* KLiZnO$_2$ (space group C2/m), +2.4% uniaxial strain parallel to [001]: r²SCAN lattice constant a 10.77 Å, lattice constant b 3.322 Å, lattice constant c 8.402 Å, density 3.686 g/cm³, mean distance to the nearest neighbour 2.123 Å, shortest distance from O to its first shell of neighbours 1.922 Å
* B2 MnPd (space group Pm-3m), -3% (111) biaxial strain: GGA-PBEsol (remark: not the ground state) lattice constant a 3.032 Å, density 9.628 g/cm³, mean distance to the nearest neighbour 2.594 Å, shortest distance from Mn to its first shell of neighbours 2.594 Å, longest distance from Mn to its first shell of neighbours 2.719 Å, strain normal to the (111) plane 2.308 % [measured: unstrained MnPd (Pm-3m): a = 3.15 Å (diffraction)]
* TiNi$_5$Cu$_2$ (space group I4/mmm), +1.6% (001) biaxial strain: r²SCAN lattice constant a 3.654 Å, lattice constant c 13.47 Å, density 8.652 g/cm³, mean distance to the nearest neighbour 2.476 Å, shortest distance from Ti to its first shell of neighbours 2.497 Å, longest distance from Ti to its first shell of neighbours 2.584 Å
* GaAl$_2$B$_5$N$_8$ (space group P3m1): r2SCAN+D3(BJ) lattice constant a 2.729 Å, lattice constant c 26.91 Å, density 2.773 g/cm³, mean distance to the nearest neighbour 1.612 Å
* Er5Ni2Sb (space group I4/mcm): GGA-PBE lattice constant a 7.552 Å, lattice constant c 13.25 Å
* C$_{12}$H$_4$I$_4$O$_2$S$_4$ (space group P-1): r2SCAN+D3(BJ) lattice constant a 6.899 Å, lattice constant b 7.519 Å, lattice constant c 9.765 Å, density 3.091 g/cm³, mean distance to the nearest neighbour 1.426 Å, shortest distance from H to its first shell of neighbours 1.080 Å [measured: a = 7.1, b = 7.729, c = 9.751 Å (single crystal, 300 K, synchrotron single-crystal X-ray diffraction, on the paper's own axes)]
* Sn$_4$SiGe$_3$ (space group R3m): r²SCAN lattice constant a 4.306 Å, lattice constant c 42.55 Å, density 5.256 g/cm³, mean distance to the nearest neighbour 2.590 Å
* Hf$_5$Fe (space group C2/m): r²SCAN lattice constant a 10.68 Å, lattice constant b 3.222 Å, lattice constant c 7.382 Å, density 13.20 g/cm³, mean distance to the nearest neighbour 2.757 Å, β of the conventional cell 110.2 °
* V$_4$W$_5$ (space group I4/mmm): r²SCAN lattice constant a 9.245 Å, lattice constant c 3.095 Å, density 14.10 g/cm³, mean distance to the nearest neighbour 2.655 Å
* coesite (SiO2) (space group C2/c), +1.6% biaxial strain in the (010) plane: HSE lattice constant a 7.308 Å, lattice constant b 12.32 Å, lattice constant c 7.293 Å, density 2.805 g/cm³, mean distance to the nearest neighbour 1.616 Å, shortest distance from Si to its first shell of neighbours 1.608 Å [measured: SiO2 (coesite, C2/c): a = 7.143, c = 12.36 Å (296 K, monoclinic setting with gamma = 120 deg, X-ray diffraction, on the paper's own axes); unstrained SiO2 (α tridymite, C2/c): density 2270 kg/m³]
* CoNiCu (space group P4/nmm): r²SCAN lattice constant a 2.496 Å, lattice constant c 10.49 Å, density 9.212 g/cm³, mean distance to the nearest neighbour 2.463 Å, shortest distance from Ni to another atom 2.446 Å
* C$_8$H$_7$BrO$_2$ (space group P-1), at 2 GPa: r2SCAN+D3(BJ) lattice constant a 6.873 Å, lattice constant b 7.224 Å, lattice constant c 7.553 Å, density 2.143 g/cm³, mean distance to the nearest neighbour 1.184 Å, shortest distance from C to its first shell of neighbours 1.079 Å [measured: C8H7BrO2 (P-1): a = 7.11, b = 7.747, c = 7.835 Å (single crystal, 173 K, single-crystal X-ray diffraction, on the paper's own axes)]
* Ir2NiCu2Al5 (space group Cm), +1.5% biaxial strain in the (010) plane: r²SCAN lattice constant a 12.14 Å, lattice constant b 4.119 Å, lattice constant c 6.983 Å, density 8.025 g/cm³, mean distance to the nearest neighbour 2.474 Å, shortest distance from Cu to its first shell of neighbours 2.519 Å
* D019 WCo$_3$, FM state: GGA-PBEsol lattice constant a 5.044 Å, lattice constant c 4.043 Å, density 13.45 g/cm³, mean distance to the nearest neighbour 2.463 Å [measured: WCo3 (hP8, P63/mmc): a = 5.13 Å]
* Nb2NiPt (space group Pmm2), at 2 GPa: r²SCAN lattice constant a 2.742 Å, lattice constant b 4.490 Å, lattice constant c 4.925 Å, density 12.04 g/cm³, mean distance to the nearest neighbour 2.724 Å, mean distance from the Nb site to its 12 nearest neighbours 2.786 Å
* C4H10Cl2N10Zn (space group C2/c): r2SCAN+rVV10 lattice constant a 13.18 Å, lattice constant b 9.523 Å, lattice constant c 10.83 Å, density 1.945 g/cm³, mean distance to the nearest neighbour 1.249 Å, β of the conventional cell 122.8 ° [measured: a = 13.358, b = 9.694, c = 10.999 Å (single crystal, 120 K, single-crystal X-ray diffraction, on the paper's own axes)]
* Ru3Ni (space group Pmm2), -1.5% biaxial strain in the (001) plane: r²SCAN lattice constant a 2.654 Å, lattice constant b 4.118 Å, lattice constant c 4.635 Å, density 11.86 g/cm³, mean distance to the nearest neighbour 2.556 Å, shortest distance from Ni to its first shell of neighbours 2.538 Å
* MgTe (space group P42/mnm): HSE lattice constant a 7.798 Å, lattice constant c 4.626 Å, density 3.587 g/cm³, mean distance to the nearest neighbour 2.779 Å, shortest distance from Mg to its first shell of neighbours 2.779 Å, longest distance from Mg to its first shell of neighbours 2.814 Å [measured: MgTe (wurtzite, P63mc): density 3.85 g/cm³]
* TiSnPtSe$_6$ (space group R3), at 1 GPa: r2SCAN+D3(BJ) lattice constant a 6.381 Å, lattice constant c 17.61 Å, density 6.701 g/cm³, mean distance to the nearest neighbour 2.539 Å, mean distance from the Ti site to its 6 nearest neighbours 2.577 Å
* Lu2Mo2C3 (space group C2/m), +1.5% biaxial strain in the (001) plane: r²SCAN lattice constant a 11.39 Å, lattice constant b 3.385 Å, lattice constant c 5.536 Å, density 9.527 g/cm³, mean distance to the nearest neighbour 2.146 Å, shortest distance from Lu to its first shell of neighbours 2.344 Å
* D019 Fe3Ga (space group P63/mmc), -2% biaxial strain in the (0001) plane: GGA-PBEsol lattice constant a 4.992 Å, lattice constant c 4.158 Å, density 8.782 g/cm³, mean distance to the nearest neighbour 2.430 Å, shortest distance from Ga to its first shell of neighbours 2.496 Å, longest distance from Ga to its first shell of neighbours 2.559 Å
* FeCo2Ga3 (space group P4/mmm): GGA-PBEsol lattice constant a 2.844 Å, lattice constant c 8.517 Å, density 9.231 g/cm³, mean distance to the nearest neighbour 2.454 Å, shortest distance from Fe to its first shell of neighbours 2.454 Å, longest distance from Fe to its first shell of neighbours 2.454 Å
* TiCu5Au4 (space group C2/m): r²SCAN lattice constant a 8.386 Å, lattice constant b 3.889 Å, lattice constant c 8.837 Å, density 13.32 g/cm³, mean distance to the nearest neighbour 2.669 Å, β of the conventional cell 93.55 °
* Mn$_2$AgAl$_3$ (space group P4/mmm), -4.5% uniaxial strain parallel to [001]: GGA-PBEsol lattice constant a 2.820 Å, lattice constant c 10.21 Å, density 6.105 g/cm³, mean distance to the nearest neighbour 2.573 Å, shortest distance from Mn to its first shell of neighbours 2.520 Å, longest distance from Mn to its first shell of neighbours 2.820 Å